Simulation summary

formula, symmetry, case, functional, result, measured
GaScN2, "R3m, rhombohedral", -, PBEsol, lowest Γ-point phonon frequency excluding acoustic modes (imaginary reported as negative) 123.1 cm⁻¹, -
rock-salt BaSe, -, (001)-plane biaxial strain: +1%, WC, calculated lowest direct band-gap energy E_dir 2.043 eV, "unstrained BaSe (NaCl structure, Fm-3m): smallest direct gap = 3.66 eV (2 K, at X)"
ZnTe, F-43m, -1.5% biaxial strain in the (001) plane, PBEsol, Hill-averaged shear modulus GH 24.12 GPa; isotropic Young's modulus in the Voigt–Reuss–Hill (VRH) scheme 63.15 GPa; energy relative to the unstrained structure 3.419 meV atom⁻¹; Poisson's ratio (Voigt–Reuss–Hill average) 0.309; polycrystalline longitudinal sound velocity 3.874 km/s, "unstrained ZnTe (F-43m): shear modulus = 23.4 GPa, Poisson's ratio = 0.3, longitudinal speed of sound = 3.8 km/s (298 K); unstrained ZnTe (zincblende, F-43m): Young's modulus = 64 GPa (isotropic polycrystal average)"
KLiTe, "P4/nmm, tetragonal", -, PET-OMat-S (machine-learned potential), directionally averaged lattice thermal conductivity κL at room temperature 1.890 W/m-K; phonon thermal conductivity perpendicular to the c-axis at room temperature 2.212 W/m-K; c-axis phonon thermal conductivity κph at room temperature 1.244 W/m-K; average κL at room temperature (isotopically pure) 1.944 W/m-K, -
CaMg2Bi2, "P-3m1, trigonal", external pressure of 2 GPa, PET-OMAD-S (machine-learned potential), average volume per atom 28 Å3/atom, "CaMg2Bi2 (P-3m1) at ambient pressure: volume = 29.57 Å³/atom (173 K, diffraction)"
TaNbN2, P-6m2, -, PBEsol, average DOS within approximately ±0.2 eV of the Fermi level 0.077 states/eV per atom; Hill-averaged shear modulus GH 243.1 GPa; isotropic Young's modulus in the Voigt–Reuss–Hill (VRH) scheme 592.2 GPa; elastic stiffness coefficient c11 639.4 GPa; elastic stiffness coefficient c12 217.8 GPa; elastic stiffness coefficient c13 153.3 GPa, -
InAlPAs, Pmm2, "-1.5% biaxial strain in the (001) plane, other dimensions held", PBEsol+D3(BJ), conduction-band effective mass 0.30 mₑ, -
NaYS2, "R-3m, rhombohedral", external pressure of 0.5 GPa, PBEsol, ΔV/V -1.015 %, -